Calculated properties

AlGa2BP4 (space group Amm2) (uniaxial strain ∥ [010]: -3%) was studied in r2SCAN+D4 (remark: doubtful), where its average ε_∞ equals 9.252 and its isotropically averaged refractive index n(λ → ∞) equals 3.042.
Within PBEsol, V3Ta2MoC6 (vanadium tantalum molybdenum carbide) (space group P4mm) is found to have a density of states within about 0.4 eV of the Fermi energy of 0.488 states/eV per atom, a polycrystalline shear modulus in the Voigt-Reuss-Hill approximation of 213.2 GPa, a Hill Young's modulus E_H of 524.7 GPa, an elastic tensor component C11 of 628.0 GPa, an elastic tensor component C12 of 252.4 GPa and an elastic tensor component C13 of 123.3 GPa.
BaSi6N8O (space group Imm2) (-2.4% biaxial strain in the (001) plane) was studied in r2SCAN+rVV10+SOC, where its total energy per atom referenced to zero strain equals 19.71 meV atom⁻¹ and its average in-plane stress (tensile positive) equals -11.39 GPa.
Within PBEsol, Ti2IrB2 (titanium iridium boride) (space group P4/mbm) is found to have a computed E_g of 0.00 eV.
Within HSE06, Ga2CuLiSeS3 (space group Cm) is found to have a computed E_g of 2.15 eV.
Within r2SCAN+SOC, Co2HfSi2 (cobalt hafnium silicide) (space group I4/mmm) (biaxially strained by +3% in the (100) plane, cell otherwise fixed) is found to have a computed E_g of 0.00 eV.
the Mg-Pd-Ni compound Mg2PdNi (space group P4/mmm) was studied in PBEsol, where its density of states within about 0.2 eV of the Fermi energy equals 0.341 states/eV per atom, its Drude ħω_p (rms average over x, y and z) equals 6.092 eV, its in-plane Drude plasma frequency equals 5.411 eV, its unscreened plasma frequency along c equals 7.265 eV, its (ρλ)_avg over directions equals 11.86 10⁻¹⁶ Ω m² and its ρλ figure of merit for basal-plane transport equals 15.12 10⁻¹⁶ Ω m².
Within r2SCAN0, AlSiTe3 (space group C2/m) (biaxially strained by +1.5% in the (001) plane, cell otherwise fixed) is found to have a computed E_g of 2.54 eV.
CsKO (cesium potassium oxide) (space group R3m) was studied in PBEsol (remark: doubtful), where its computed E_g equals 0.85 eV.
V4NbSi4 (vanadium niobium silicide) (space group I4/m) was studied in r2SCAN (remark: without LO-TO splitting), where its maximum zone-center phonon frequency (no LO-TO splitting) equals 479 cm^-1.
Within PBEsol, CaRhN (calcium rhodium nitride) (space group P4/mmm) is found to have an atomic volume of 15.7 A^3/atom.
ordered In0.75Al0.25Sb (space group Pmm2) was studied in GLLB-SC, where its computed lowest direct bandgap equals 0.415 eV.
Li2Cd2BrCl5 (space group P1) was studied in PBEsol, where its electron effective mass m* equals 0.39 m_e.
Within vdW-DF-C09, rock-salt InP (space group Fm-3m) (+0.5% biaxial strain in the (110) plane) (remark: without LO-TO splitting) is found to have a maximum zone-center phonon frequency (no LO-TO splitting) of 172 cm^-1. Experiment gives unstrained InP (zinc blende (B3), F-43m) a highest zone-centre phonon of 306.9 cm⁻¹ (confocal micro-Raman).
the Sr-Cu-Al compound Sr2Cu2Al (space group Immm) was studied in PBEsol, where its density of states within about 0.2 eV of the Fermi energy equals 0.627 states/eV per atom, its polycrystalline shear modulus in the Voigt-Reuss-Hill approximation equals 18.56 GPa, its Hill Young's modulus E_H equals 47.35 GPa, its Drude ħω_p (rms average over x, y and z) equals 4.146 eV, its (ρλ)_avg over directions equals 15.39 10⁻¹⁶ Ω m² and its Poisson's ratio (Voigt–Reuss–Hill average) equals 0.276.
Within LDA, the Sc-La-Ag-Cu compound ScLaAgCu (space group F-43m) is found to have a heat of formation of -0.12 eV atom⁻¹.
Within MACE-MPA-0 (machine-learned potential), Ta2Nb2GeSi (space group P4mm) is found to have an atomic volume of 17.0 A^3/atom.
CdBa2C3N6 (space group C2/m) was studied in PBEsol, where its atomic volume equals 17.2 A^3/atom.
V3MoSi2 (vanadium molybdenum silicide) (space group Fmm2) (cell parameters taken from Ta3MoSi2) was studied in vdW-DF3-opt2, where its density of states within about 0.2 eV of the Fermi energy equals 1.257 states/eV per atom.
Within PET-MAD-S 1.6+D3(BJ) (machine-learned potential), TeAsBr (space group P3m1) is found to have a heat of formation of -0.35 eV atom⁻¹.
VCs2I3F (space group Immm) (uniaxial strain ∥ [010]: +3%) was studied in r2SCAN, where its net spin moment equals 0.43 Bohr magnetons per atom.
KNaH4N2 (space group Pm) was studied in PBEsol+D3(BJ) (remark: doubtful), where its directionally averaged hole effective mass (harmonic mean) equals 2.462 m_e.
Within PBEsol, BiIn4Sb2Se (space group I-42m) is found to have an atomic volume of 35.2 A^3/atom.
Within r2SCAN, In4PAsSb2 (space group R3m) (pressurized to 1.5 GPa) is found to have a volumetric change of -2.725 %.